DFT results

Within PBE0@PBE, tetragonal SnSi7 (space group P-4m2) is found to have a theoretical energy band gap of 1.4 eV.

InAlS2 (space group R-3m) was studied in PBEsol, where its theoretical energy band gap equals 0.0 eV.

1T-NbSe2 (space group P-3m1) (-2.4% uniaxial strain along [1-100]) was studied in rVV10, where its theoretical energy band gap equals 0.0 eV. In experiments on unstrained NbSe2 (2H, P63/mmc), the band gap is 0 eV (a metal, no gap).

Within PBEsol, Sr2AuAl (space group Amm2) is found to have a theoretical energy band gap of 0.0 eV.

Within HSE12, trigonal B3Sb2As (space group P3m1) is found to have a theoretical energy band gap of 1.5 eV.

Within HISS, tetragonal Fe5CoRh2 (space group I4/mmm) (-2.25% biaxial strain in the (001) plane) is found to have a theoretical energy band gap of 0.0 eV.

Within GW (G0W0@PBE), MgZn2O3 (space group I-4m2) is found to have a theoretical energy band gap of 3.0 eV. Experiment gives MgZn2O3 (alloy, P63mc) a band gap of 3.99 eV (film, optical transmission).

trigonal PbMgS2 (space group P3m1) (at 8 GPa) was studied in HSE06@PBE, where its theoretical energy band gap equals 1.4 eV.

Within HSE06, Mn2Hg2STe3 (space group R3m) (remark: not the ground state) is found to have a theoretical energy band gap of 0.0 eV.

monoclinic C5H5ClIN (space group P2_1/m) (-2.25% uniaxial strain along [001]) was studied in rVV10, where its theoretical energy band gap equals 2.0 eV.

tetragonal Cd6InSb (space group I4/mmm) was studied in OFR2, where its theoretical energy band gap equals 0.0 eV.

Within WC, AgScSe2 (space group P42/m) is found to have a theoretical energy band gap of 2.2 eV.

Within PBEsol+SOC, Sc2Ru3Co (space group R-3m) (+2% uniaxial strain along [0001]) is found to have a theoretical energy band gap of 0.0 eV.

tetragonal CuO (space group P4_2/mmc) (+0.75% biaxial strain in the (110) plane) was studied in r2SCAN, where its theoretical energy band gap equals 0.0 eV.

Within LAK, monoclinic Rb2Al2BiAsH2 (space group Pm) (-0.8% uniaxial strain along [010]) is found to have a theoretical energy band gap of 1.7 eV.

tetragonal Mg3PtAu2 (space group P4/mmm) was studied in r2SCAN, where its theoretical energy band gap equals 0.0 eV.

Within WC, trigonal NiCu3InBi (space group P3m1) is found to have a theoretical energy band gap of 0.0 eV.

Within DD-RSH-CAM, C2F6Hg2O6S2 (space group P-1) (at 3 GPa) is found to have a theoretical energy band gap of 6.5 eV.

Within HSE06, orthorhombic Ag2MgSiS4 (space group Pmn2_1) is found to have a theoretical energy band gap of 2.8 eV.

Within r2SCAN+rVV10, trigonal VTi3S4Te4 (space group P3m1) (on the lattice of VSn3S4Te4) is found to have a theoretical energy band gap of 0.0 eV.

Within DD-PBE0, tetragonal BeCaO2 (space group I-42d) is found to have a theoretical energy band gap of 7.6 eV.

C4H5N3O2 (space group P1) was studied in r2SCAN+D3(BJ), where its theoretical energy band gap equals 2.4 eV.

rhombohedral Mn3WO6 (space group R-3) (-1% uniaxial strain along [11-20]) was studied in HSE06 (remark: not the ground state), where its theoretical energy band gap equals 2.4 eV.

monoclinic Sc6As4TeS (space group C2/m) (-2% uniaxial strain along [001]) was studied in HSE06, where its theoretical energy band gap equals 0.0 eV.